Calculated properties

compound	symmetry	system	experiment	theory	remark	result
RbIr2B2	I4/mmm, no. 139	-	-	DFT-r2SCAN	-	mean atomic volume 19.3 Å^3/atom
half-Heusler HfPtGe	-	(110) surface	-	HSE06, with the vacuum from r2SCAN+rVV10	-	ionisation potential at the HSE06 level 4.55 eV; EA (HSE06) 3.03 eV
Ba5Al4SnO13	P63/mmc, no. 194	-	-	DFT-r2SCAN	-	mean atomic volume 14.1 Å^3/atom
SnS, doped with 10^18.35 cm⁻³ Na, grown at 380 °C with anion share 1	-	-	-	HSE (33% exact exchange) defect energies in mass action	-	log₁₀ of the hole density in cm⁻³ 18.67; log10 of the number of compensating elementary charges per cm³ 12.18; base-10 logarithm of the equilibrium solubility in cm⁻³ 19.37; chemical potential excess over saturation -0.231 eV
V5Ge3	I4/mcm, no. 140	-	band gap 0 eV (metallic, no gap)	DFT-r2SCAN	-	calculated band-gap energy 0.00 eV
Ba3P2	Pnma	-	-	r2SCAN+rVV10	-	ρ 4.52 g cm⁻³; E_compound − E_competing phases 17 meV atom⁻¹; atomisation energy per atom 4.00 eV/atom
NaTaN2	R-3m, no. 166	-	-	DFT-r2SCAN	-	shear modulus μ 107 GPa; elastic modulus 258 GPa
+0.6%-strained GaP with magnesium doping of 5×10¹³ cm⁻³	-	-	-	VASP (r2SCAN)	the next with an even envelope	next-level splitting 33.3 meV
ThRhSbP	P4/nmm	(101) surface	-	PET-MAD	-	adsorption energy of intact N2 from a machine-learned potential, with geometries optimized by the same potential -0.58 eV
CuAlTeSe	I212121, no. 24	-	-	HSE06+D3	-	formation energy per atom -0.56 eV/atom
Na3Dy5Cl18	P3, no. 143	-	-	r2SCAN+rVV10	4f moments left out	magnetic moment per atom 0.00 μ_B/atom
CrBrCl	Cm, no. 8	-	-	r2SCAN+rVV10	-	ρ 3.79 g cm⁻³; E_compound − E_competing phases 7 meV atom⁻¹; atomisation energy per atom 3.39 eV/atom
MnP-type RhSb	-	-	volume 18.26 Å³/atom (diffraction)	DFT-PBEsol	-	mean atomic volume 18.2 Å^3/atom
Ba2ZnPN	P21/m, no. 11	-	-	DFT-r2SCAN	-	ρ 5.09 g cm⁻³; E_compound − E_competing phases 23 meV atom⁻¹; atomisation energy per atom 3.65 eV/atom
Sc3BeBi	Pm-3m, no. 221	-	-	r2SCAN+rVV10	-	magnetic moment per atom 0.00 μ_B/atom
BiInF8	P6222, no. 180	(10-12) surface	-	band alignment in G0W0 (on r2SCAN's bands)	-	E_vac − E_VBM at the G0W0 level 12.27 eV; G0W0 electron affinity of the most stable surface 6.64 eV